Simulation summary

When Ru2CrGe in Fm-3m is calculated with PBE, the largest atomic magnetic moment is 2.13 Bohr magnetons, the magnetization is 0.00 T, the Fermi-level spin polarization magnitude is 0.0 % and the min(E_non-FM) − E_FM is -54 meV per magnetic atom. As measured, it has an ordered moment of 1.45 μB (powder, for Cr, 5 K, neutron diffraction). We ran r2SCAN+U on PdMnCs₂Cl₆ in P4/mmm and found that its largest atomic magnetic moment is 4.41 Bohr magnetons, its magnetization is 0.00 T and its min(E_non-FM) − E_FM is -65 meV per magnetic atom. When AlPtTi₆N₂ in Fm3̄m is calculated with r²SCAN, the largest atomic magnetic moment is 0.16 Bohr magnetons, the magnetization is 0.13 T, the Fermi-level spin polarization magnitude is 48 % and the min(E_non-FM) − E_FM is 0.1 meV per magnetic atom. We ran r2SCAN+rVV10 on MoMn₂Cl₇ in C2 and found that its largest atomic magnetic moment is 4.41 Bohr magnetons, its magnetization is 0.35 T and its min(E_non-FM) − E_FM is -31 meV per magnetic atom. When MnTh₂As₂O₂ in P4̄m2 is calculated with r²SCAN, the largest atomic magnetic moment is 4.01 Bohr magnetons, the magnetization is 0.00 T and the min(E_non-FM) − E_FM is -144 meV per magnetic atom. When Co₄NaCsAs₄ in I4mm is calculated with r²SCAN, the largest atomic magnetic moment is 0.57 Bohr magnetons, the magnetization is 0.00 T, the Fermi-level spin polarization magnitude is 0.0 % and the min(E_non-FM) − E_FM is -4 meV per magnetic atom. We ran r²SCAN on Sr2CoMnO5 in P4/mmm (remark: the magnetic order is undecided) and found that its largest atomic magnetic moment is 3.05 Bohr magnetons, its magnetization is 0.10 T, its Fermi-level spin polarization magnitude is 54 % and its min(E_non-FM) − E_FM is -22 meV per magnetic atom. When TlCu(SeO4)(OH) in P21/m is calculated with r2SCAN+rVV10, the largest atomic magnetic moment is 0.69 Bohr magnetons, the magnetization is 0.00 T and the min(E_non-FM) − E_FM is -8 meV per magnetic atom. We ran r2SCAN+rVV10 on Ga₂Mn₂S₅ in P3̄m1 and found that its largest atomic magnetic moment is 4.26 Bohr magnetons, its magnetization is 0.00 T and its min(E_non-FM) − E_FM is -61 meV per magnetic atom. When FeMnB in P4/mbm is calculated with r²SCAN, the largest atomic magnetic moment is 2.75 Bohr magnetons and the Fermi-level spin polarization magnitude is 21 %. We ran r²SCAN on FeLiK₂O₄ in C2 and found that its largest atomic magnetic moment is 2.07 Bohr magnetons, its magnetization is 0.00 T and its min(E_non-FM) − E_FM is -5 meV per magnetic atom. We ran r2SCAN+U on Mo₂NiO₆ in P4₂/mnm and found that its largest atomic magnetic moment is 1.67 Bohr magnetons, its magnetization is 0.00 T and its min(E_non-FM) − E_FM is 15.2 meV per magnetic atom. We ran r²SCAN on h-Fe₃O₄ in Cmcm and found that its largest atomic magnetic moment is 3.69 Bohr magnetons, its magnetization is 0.00 T, its Fermi-level spin polarization magnitude is 0.0 % and its min(E_non-FM) − E_FM is -127 meV per magnetic atom. In the lab, Fe3O4 (Fd-3m) shows an ordered moment of 3.82 μB (single crystal, for Fe, 298 K, A (tetrahedral) site, 1.2% Ti, room temperature uncertain). In the lab, Fe3O4 (magnetite, Fd-3m) shows a saturation magnetisation of 0.6 T (saturation). When FeMn₂Br₃Cl₃ in Pmn2₁ is calculated with r2SCAN+U, the largest atomic magnetic moment is 4.48 Bohr magnetons, the magnetization is 0.00 T and the min(E_non-FM) − E_FM is -27 meV per magnetic atom. We ran r²SCAN on MnLi₂N₂ in I4₁/amd and found that its largest atomic magnetic moment is 2.63 Bohr magnetons, its magnetization is 0.00 T, its Fermi-level spin polarization magnitude is 0.0 % and its min(E_non-FM) − E_FM is -19 meV per magnetic atom. When FeN2 in Pnnm is calculated with PBE, the largest atomic magnetic moment is 0.20 Bohr magnetons, the magnetization is 0.00 T, the Fermi-level spin polarization magnitude is 0.0 % and the min(E_non-FM) − E_FM is 0.0 meV per magnetic atom. We ran r²SCAN on Pt₂Yb₂Br in R3̄m and found that its largest atomic magnetic moment is 0.12 Bohr magnetons, its magnetization is 0.03 T, its Fermi-level spin polarization magnitude is 21 % and its min(E_non-FM) − E_FM is 1 meV per magnetic atom. We ran r2SCAN+U on V₂NaO₅ in Cmcm and found that its largest atomic magnetic moment is 0.39 Bohr magnetons, its magnetization is 0.00 T and its min(E_non-FM) − E_FM is -6 meV per magnetic atom. When Ag₃PbP₂O₈ in C2/m is calculated with r²SCAN, the largest atomic magnetic moment is 0.41 Bohr magnetons, the magnetization is 0.00 T and the min(E_non-FM) − E_FM is -25 meV per magnetic atom. We ran r2SCAN+U on Nb₂ZrMnO₈ in P2 and found that its largest atomic magnetic moment is 4.19 Bohr magnetons, its magnetization is 0.00 T and its min(E_non-FM) − E_FM is -3 meV per magnetic atom. When PtNiFe₂ in P4/mmm is calculated with r²SCAN, the largest atomic magnetic moment is 3.13 Bohr magnetons, the magnetization is 1.64 T, the Fermi-level spin polarization magnitude is 51 % and the min(E_non-FM) − E_FM is 102.2 meV per magnetic atom. Experimentally, PtNiFe2 (L1_0, P4/mmm) has a saturation magnetisation of 1.66 T (film on MgO, nominal 25 at.% Ni, SQUID magnetometry). We ran r²SCAN on SnFeBa₂O₆ in Cm and found that its largest atomic magnetic moment is 3.70 Bohr magnetons, its magnetization is 0.00 T and its min(E_non-FM) − E_FM is -48 meV per magnetic atom. When Cr₃Ga₂O₈ in C2/m is calculated with r2SCAN+U (remark: the magnetic order is undecided), the largest atomic magnetic moment is 2.35 Bohr magnetons, the magnetization is 0.66 T and the min(E_non-FM) − E_FM is 0.0 meV per magnetic atom. We ran r2SCAN+rVV10 on EuIBr in P3m1 (remark: the magnetic order is undecided) and found that its largest atomic magnetic moment is 6.90 Bohr magnetons, its magnetization is 0.69 T and its min(E_non-FM) − E_FM is 0.0 meV per magnetic atom.